First-principles data

1. wurtzite BeO, +1.6% [0001] uniaxial strain: r2SCAN computed lowest direct bandgap 8.351 eV; vs measured: unstrained BeO (P63mc): band gap 10.59 eV (ground-state structure, not zinc-blende; at Γ)
2. NbTaAg2O6 in R-3, #148: HSE03 computed lowest direct bandgap 2.619 eV
3. ZrHfO4 in P21/c, #14, sheared by +2.25% between the [001] and [010] axes: LDA computed lowest direct bandgap 3.654 eV
4. ZnMg3O4 in Cmmm, #65, +0.5% [100] uniaxial strain: HSE06@PBE computed lowest direct bandgap 5.040 eV
5. GeS, nanosheet, in-plane strain: +1%, biaxial: HSE06@PBE computed lowest direct bandgap 2.686 eV
6. ZrGeO4 in Cmmm, #65: SCAN computed lowest direct bandgap 1.887 eV
7. wurtzite ZnTe: GW (G0W0@PBE) computed lowest direct bandgap 1.980 eV; vs measured: ZnTe (P63mc): band gap 2.3 eV (nanostructure, micro-photoluminescence of single nanowires at room temperature)
8. TiHfSrBaO6 in Pmmm, #47, (100) in-plane biaxial strain of -2%: PBEsol computed lowest direct bandgap 2.497 eV
9. Hf2ZrSr3O9 in P4/mmm, #123, (001) in-plane biaxial strain of +1.5%: PBE0@PBE computed lowest direct bandgap 6.313 eV
10. SnSiO4 in I-4: HSE06 computed lowest direct bandgap 5.170 eV
11. monoclinic NbAlO4 in C2/m, #12, sheared by +3.6% between the [001] and [010] axes: HSE06@PBE computed lowest direct bandgap 5.934 eV
12. w-BN in P63mc, -0.8% biaxial strain in the (11-20) plane: HSE06@PBE computed lowest direct bandgap 10.02 eV; vs measured: BN (hexagonal (layered), P63/mmc): smallest direct gap 6.42 eV (film, 300 K, photocurrent excitation spectroscopy)
13. rutile GeO2, (001) in-plane biaxial strain of +0.75%: PBE computed lowest direct bandgap 1.152 eV; vs measured: unstrained GeO2 (rutile, P42/mnm): optical gap 5.35 eV (direct-allowed transition)
14. cubic BAs in F-43m: GW (G0W0@PBE) computed lowest direct bandgap 4.109 eV; vs measured: smallest direct gap 4.12 eV (zinc blende, 300 K, spectroscopic ellipsometry)
15. wurtzite CdS in P63mc, #186, pressurized to 3 GPa: HSE06@PBE computed lowest direct bandgap 2.130 eV; vs measured: CdS (P63mc) at ambient pressure: band gap 2.42 eV
16. wurtzite AlAs in P63mc: HSE06 computed lowest direct bandgap 2.488 eV; vs measured: AlAs (zincblende, F-43m): smallest direct gap 3.03 eV (300 K, excitonic gap, photoluminescence)